Simulation summary

| crystal | symmetry | case | functional | result | experiment |
|---|---|---|---|---|---|
| RuRhAl | Pmmm | - | AM05 | near-Fermi-level density of states (DOS, window half-width ≈ 0.2 eV) 1.266 states/eV per atom; average v_F 2.995 10⁵ m/s; spin polarization near the Fermi level -2.14 %; maximum local spin moment 0.344 Bohr magnetons | - |
| CoPt | Pm-3m | - | DFT-PBEsol | near-Fermi-level density of states (DOS, window half-width ≈ 0.2 eV) 1.727 states/eV per atom; average v_F 2.348 10⁵ m/s; spin polarization near the Fermi level -88.54 %; maximum local spin moment 2.044 Bohr magnetons | CoPt (P4/mmm): ordered moment 1.7 μB (powder, for Co, neutron diffraction) |
| nickeline (NiAs) | P63/mmc | - | SCAN | near-Fermi-level density of states (DOS, window half-width ≈ 0.2 eV) 0.543 states/eV per atom | - |
| CoNiSi4 | P4/mmm | (001) biaxial strain, ε = -2.4% | revPBE | near-Fermi-level density of states (DOS, window half-width ≈ 0.2 eV) 0.187 states/eV per atom; strain energy 10.03 meV/atom; average in-plane stress (tensile positive) -5.213 GPa | - |
| NiCu2Al5 | Pmm2 | - | DFT-PBEsol | near-Fermi-level density of states (DOS, window half-width ≈ 0.2 eV) 0.384 states/eV per atom | - |
| Ag2HgTiO4 | P-3m1 | - | PW91 | near-Fermi-level density of states (DOS, window half-width ≈ 0.2 eV) 0.956 states/eV per atom | - |
| Cu2TlSe2 | I4/mmm | (100) biaxial strain, ε = +2.4% | DFT-PBE | near-Fermi-level density of states (DOS, window half-width ≈ 0.2 eV) 0.484 states/eV per atom; strain energy 4.528 meV/atom; average in-plane stress (tensile positive) 1.437 GPa | - |
| Bi2Te | P4/nmm | using the Sb2Te cell parameters | PBE+D3(BJ) | near-Fermi-level density of states (DOS, window half-width ≈ 0.2 eV) 0.593 states/eV per atom | - |